Calculated properties

Within PET-OMAD-S (machine-learned potential), PtS (P42/mmc) (at 7.5 GPa) is found to have a V/N of 17 Å³ per atom. Experiment gives PtS (P42/mmc) at ambient pressure a volume of 18.36 Å³/atom (diffraction).
Within rVV10, tetragonal ZrO2 is found to have a V/N of 12 Å³ per atom. Measurements on it find a volume of 11.13 Å³/atom (diffraction).